Calculated properties

1. zinc-blende SnC: PBE+D3(BJ) calculated largest energy gap near the Fermi level 0.747 eV, calculated E_gap (HOMO-LUMO) 0.747 eV
2. MgCdZnTe3 (space group P3m1), B substituting for Zn, 1 in 4: GGA-PBE (remark: doubtful: the moment doesn't fit the electron count, so bands are partly filled on this k-mesh) calculated largest energy gap near the Fermi level 0.387 eV, calculated E_gap (HOMO-LUMO) 0.000 eV
3. Zn₃S₂Se (space group R3, rhombohedral), point defect Bi(Zn) (site 2 of 4), 1-in-12 replacement: GGA-PBEsol calculated largest energy gap near the Fermi level 1.699 eV, calculated E_gap (HOMO-LUMO) 0.000 eV
4. Y₂Sc₄In₂CN₇ (space group I-42m, tetragonal), middle one of the dopant pairs: r²SCAN (remark: doubtful: the moment doesn't fit the electron count, so bands are partly filled on this k-mesh) calculated largest energy gap near the Fermi level 0.519 eV, calculated E_gap (HOMO-LUMO) 0.000 eV
5. ordered Sn₀.₁₂₅Si₀.₈₇₅ (space group Amm2, orthorhombic), neutral point defect Si(Sn), 32-site supercell: HSE06@PBE calculated largest energy gap near the Fermi level 0.916 eV, calculated E_gap (HOMO-LUMO) 0.916 eV
6. cubic Y₂O₃ (space group Ia-3, cubic): HSE06@PBE calculated largest energy gap near the Fermi level 5.646 eV, calculated E_gap (HOMO-LUMO) 5.646 eV [experiment: band gap = 5.6 eV (cubic)]
7. Mg₃PAs (space group Pmm2, orthorhombic), neutral point defect Vac(As), 30-site supercell: PBE+D3 calculated largest energy gap near the Fermi level 0.511 eV, calculated E_gap (HOMO-LUMO) 0.000 eV
8. rock-salt LiCl (space group Fm-3m, cubic): HSE06@PBE calculated largest energy gap near the Fermi level 7.873 eV, calculated E_gap (HOMO-LUMO) 7.873 eV [experiment: band gap = 9.5 eV (rock-salt, approximate)]
9. w-BN (space group P6₃mc, hexagonal), point defect C(N), 1-in-24 replacement: SCAN calculated largest energy gap near the Fermi level 5.279 eV, calculated E_gap (HOMO-LUMO) 0.000 eV [experiment: undoped BN (hexagonal (α-BN), P63/mmc): band gap = 6.0 eV (approximate)]
10. H2NiO2 (space group P-3m1), under +0.75% of biaxial strain in the (0001) plane: rev-vdW-DF2 calculated largest energy gap near the Fermi level 0.925 eV, calculated E_gap (HOMO-LUMO) 0.925 eV [experiment: unstrained H2NiO2 (P-3m1): band gap = 3.5 eV (powder, UV-Vis diffuse reflectance edge)]
11. Si₂N₂O (space group Cmc2₁, orthorhombic), point defect S(N), 1-in-12 replacement: GGA-PBE calculated largest energy gap near the Fermi level 2.699 eV, calculated E_gap (HOMO-LUMO) 0.988 eV
12. ordered Hf₀.₅Zr₀.₅O₂ (space group I4₁/a, tetragonal), neutral point defect Vac(Zr), 24-site supercell: HSE06@PBE calculated largest energy gap near the Fermi level 5.265 eV, calculated E_gap (HOMO-LUMO) 5.265 eV
13. AlBN2 (space group R3m), neutral B vacancy, 28-atom cell: GGA-PBE calculated largest energy gap near the Fermi level 2.155 eV, calculated E_gap (HOMO-LUMO) 0.342 eV
14. In3GaSe3S (space group P3m1): HSE06@PBE calculated largest energy gap near the Fermi level 1.139 eV, calculated E_gap (HOMO-LUMO) 1.139 eV
15. As2Se3, sheet: GGA-PBEsol calculated largest energy gap near the Fermi level 1.413 eV, calculated E_gap (HOMO-LUMO) 1.413 eV
16. HfSn₃O₈ (space group P2/m, monoclinic), neutral point defect Vac(O) (site 4 of 4), 24-site supercell: B3LYP calculated largest energy gap near the Fermi level 2.124 eV, calculated E_gap (HOMO-LUMO) 2.124 eV
17. cubic perovskite BaZrO₃: GGA-PBEsol calculated largest energy gap near the Fermi level 3.122 eV, calculated E_gap (HOMO-LUMO) 3.122 eV [experiment: band gap = 5.3 eV (cubic perovskite)]
18. Ba₂BiSbO₄Cl₂ (space group Amm2, orthorhombic), neutral point defect Vac(Cl) (21-fold site), 30-site supercell: HSE calculated largest energy gap near the Fermi level 2.911 eV, calculated E_gap (HOMO-LUMO) 0.692 eV, net magnetic moment of the simulation cell (spin only) 1 μ_B, highest spin magnetic moment among all atomic sites 0.016 μ_B
19. ordered Ge₀.₅Si₀.₅O₂ (space group P2₁2₁2, orthorhombic): RPBE calculated largest energy gap near the Fermi level 2.875 eV, calculated E_gap (HOMO-LUMO) 2.875 eV
20. GeSi₅ (space group Cm, monoclinic), point defect Sb(Ge) (site 1 of 2), 25% Sb substitution: optB88-vdW calculated largest energy gap near the Fermi level 0.420 eV, calculated E_gap (HOMO-LUMO) 0.000 eV
21. ordered Mg₀.₅Zn₀.₅SiN₂ (space group Pc, monoclinic), neutral point defect Vac(Si) (site 1 of 2), 32-site supercell: HSE calculated largest energy gap near the Fermi level 2.313 eV, calculated E_gap (HOMO-LUMO) 0.983 eV, net magnetic moment of the simulation cell (spin only) 4 μ_B, highest spin magnetic moment among all atomic sites 0.561 μ_B
22. InGa₂N₃ (space group P3m1, trigonal), point defect P(N) (site 2 of 6), 1-in-18 replacement: GGA-PBEsol calculated largest energy gap near the Fermi level 0.302 eV, calculated E_gap (HOMO-LUMO) 0.302 eV
23. ordered HfGe₀.₅Si₀.₅O₄ (space group I-4, tetragonal): HSE06@PBE calculated largest energy gap near the Fermi level 6.340 eV, calculated E_gap (HOMO-LUMO) 6.340 eV
24. rhombohedral ZnIn2S4 (space group R3m), neutral In-on-Zn antisite, 28-atom cell: LDA calculated largest energy gap near the Fermi level 0.888 eV, calculated E_gap (HOMO-LUMO) 0.000 eV [experiment: undoped ZnIn2S4 (R3m): band gap = 2.86 eV (300 K, direct, allowed, optical)]
25. calcite-type AlBO3 (space group R-3c): vdW-DF2 calculated largest energy gap near the Fermi level 6.236 eV, calculated E_gap (HOMO-LUMO) 6.236 eV
26. B2NP (space group P3m1): LDA calculated largest energy gap near the Fermi level 0.201 eV, calculated E_gap (HOMO-LUMO) 0.201 eV
27. ordered Ge₁.₅Si₁.₅N₄ (space group R3, rhombohedral), neutral point defect Siᵢ, 28-site supercell: PBE0@PBE calculated largest energy gap near the Fermi level 3.375 eV, calculated E_gap (HOMO-LUMO) 3.375 eV
28. ordered Zr₀.₇₅Ti₀.₂₅O₂ (space group I-42m, tetragonal), neutral point defect Vac(O) (3-fold site), 24-site supercell: PBE0 calculated largest energy gap near the Fermi level 3.065 eV, calculated E_gap (HOMO-LUMO) 2.299 eV
29. ScGaN2 (space group R-3m), C substituting for N, 1 in 14: WC calculated largest energy gap near the Fermi level 1.115 eV, calculated E_gap (HOMO-LUMO) 0.000 eV
30. ordered BTa₀.₅Nb₀.₅O₄ (space group I-4m2, tetragonal): HSE06@PBE calculated largest energy gap near the Fermi level 4.987 eV, calculated E_gap (HOMO-LUMO) 4.987 eV
31. GeSb₂Se₄ (space group R3m, rhombohedral), neutral point defect Vac(Se) (site 2 of 4), 28-site supercell: GGA-PBEsol calculated largest energy gap near the Fermi level 0.328 eV, calculated E_gap (HOMO-LUMO) 0.328 eV
32. ordered ScIn₀.₅Al₀.₅O₃ (space group R3, rhombohedral), point defect Pb(Al), 1-in-4 replacement: HSE (remark: doubtful) calculated largest energy gap near the Fermi level 2.100 eV